Computed values

Calculations on Cs₃ZnCl₅ in I4/mcm (+1% uniaxial strain along [100]) with DFT (PBE) yield an electron effective mass of 0.42 m_e.
When SrTiO3 (Pm-3m) is measured, the electron mass is 1.8 mₑ (roughly, a density-of-states mass, at light doping, below 9 K, from the electronic specific heat, on Nb-doped single crystals). Calculations on cubic SrTiO3 in Pm-3m (-3% biaxial strain in the (111) plane) with DFT (PBEsol) yield an electron effective mass of 0.51 m_e.
With DFT (r2SCAN), we obtain for Ag₂HfWS₆ in R3 an electron effective mass of 0.54 m_e.
With DFT-LDA, we obtain for YSc₂InN₄ in R3m an electron effective mass of 0.40 m_e.
Calculations on CdMn₂ZnTe₄ in R3m (+1.6% uniaxial strain along [11-20]) with DFT (PBE) (remark: doubtful: the gap is so narrow that the bands may be inverted) yield an electron effective mass of 0.78 m_e.
Calculations on Ge₂SiN₄ in R3m with GLLB-SC yield an electron effective mass of 0.38 m_e.
Calculations on geikielite (MgTiO3) in R-3 with DFT (PBEsol) (remark: doubtful) yield an electron effective mass of 3.60 m_e.
When unstrained SiC (α, P63mc) is measured, the electron mass is 0.6 m_e (averaged effective mass). With GFN1-xTB (tight binding), we obtain for 14H-SiC in P3m1 (+1% biaxial strain in the (0001) plane) an electron effective mass of 0.63 m_e.
Calculations on Ti₂Sn₃O₁₀ in Cmmm with DFT (PBE) yield an electron effective mass of 0.76 m_e.
Calculations on Al₃As₂Sb in I4̄m2 with DFT (PBEsol) (remark: doubtful) yield an electron effective mass of 0.33 m_e.
With DFT (PBEsol), we obtain for ordered In₀.₂₅Al₀.₇₅N in Cm (+1% uniaxial strain along [001], other dimensions held) an electron effective mass of 0.23 m_e.
Calculations on MgCdZn₄O₆ in P3m1 with DFT-LDA (remark: doubtful: the gap is so narrow that the bands may be inverted) yield an electron effective mass of 0.13 m_e.